Simulation summary

lanthanum plutonium oxide La3PuO7 [Cmcm, orthorhombic] by DFT (r2SCAN) -> volume 16 Å³ per atom
La3Rh2Si4 [C2/m] by DFT (r2SCAN) -> volume 22 Å³ per atom
Hf4GaPN2 [P-6m2, hexagonal] by DFT (r2SCAN) -> volume 15 Å³ per atom
La2CuPdO6 [P21/c] by DFT (r2SCAN) -> volume 12 Å³ per atom
NbVSe4 [P2/m] by r2SCAN+rVV10 -> volume 22 Å³ per atom
intermetallic ScCu8Au3 [P3m1, trigonal] by DFT (r2SCAN) -> volume 14 Å³ per atom
iridium gold antimonide IrAuSb4 [P2_1/c, monoclinic] by DFT (r2SCAN) -> volume 23 Å³ per atom
CdF2·2H2O [C2/m, monoclinic] by r2SCAN+rVV10 -> volume 10 Å³ per atom
Ni3AuO [Pm-3m] by DFT (r2SCAN) -> volume 12 Å³ per atom
Hf4AuC2As [P-6m2, hexagonal] by DFT (r2SCAN) -> volume 16 Å³ per atom
sodium beryllium gallium chloride NaBeGaCl4 [P2_1/m, monoclinic] by DFT (r2SCAN) -> volume 24 Å³ per atom
calcium nickel zinc germanide CaNiZnGe2 [I-4m2, tetragonal] by DFT (r2SCAN) -> volume 17 Å³ per atom
Ti2CrRu [P4/mmm] by DFT (r2SCAN) -> volume 14 Å³ per atom
intermetallic Ta4W5Mo4 [C2/m, monoclinic] by DFT (r2SCAN) -> volume 16 Å³ per atom
Ca5Pt2 [C2/c] by DFT (r2SCAN) -> volume 29 Å³ per atom
intermetallic Rh2InSn2 [Pmmn, orthorhombic] by DFT (r2SCAN) -> volume 19 Å³ per atom
Ta4AlC2S [P-6m2, hexagonal] by DFT (r2SCAN) -> volume 14 Å³ per atom
h-dysprosium manganite by r2SCAN+U -> volume 12 Å³ per atom [observed: volume 12.64 Å³/atom (diffraction)]
LaCuAgSi2 [I-4m2] by DFT (r2SCAN) -> volume 18 Å³ per atom
calcium gallium germanide Ca2GaGe [P2_1/m, monoclinic] by DFT (r2SCAN) -> volume 25 Å³ per atom
C7H10BrNO4S [P-1, triclinic] by r2SCAN+rVV10 -> volume 10 Å³ per atom [observed: volume 10.61 Å³/atom (298 K, diffraction)]
magnesium cadmium sulfide MgCdS2 [Pna2_1, orthorhombic] by DFT (r2SCAN) -> volume 24 Å³ per atom
CaCo2GeN [Cmcm, orthorhombic] by DFT (r2SCAN) -> volume 14 Å³ per atom
SrCa2(TeO3)3 [P2_1, monoclinic] by DFT (r2SCAN) -> volume 18 Å³ per atom
hafnium titanium antimonide HfTi3Sb2 [I4mm, tetragonal] by DFT (r2SCAN) -> volume 20 Å³ per atom
C13H11Cl2CuN3OS [P-1] by r2SCAN+rVV10 -> volume 11 Å³ per atom
lanthanum manganese iron germanide La2Mn3FeGe4 [P-4m2, tetragonal] by DFT (r2SCAN) -> volume 19 Å³ per atom
barium zirconium telluride BaZrTe3 [Pnma, orthorhombic] by r2SCAN+rVV10 -> volume 34 Å³ per atom
YGeS [P4/nmm, tetragonal] by DFT (r2SCAN) -> volume 21 Å³ per atom
lanthanum gold tin germanide La2Au3SnGe4 [P-4m2, tetragonal] by DFT (r2SCAN) -> volume 22 Å³ per atom
Bi2Te2Cl [C2/m, monoclinic] by r2SCAN+rVV10 -> volume 35 Å³ per atom
CsAmCdPo3 [Cmcm, orthorhombic] by r2SCAN+rVV10 -> volume 40 Å³ per atom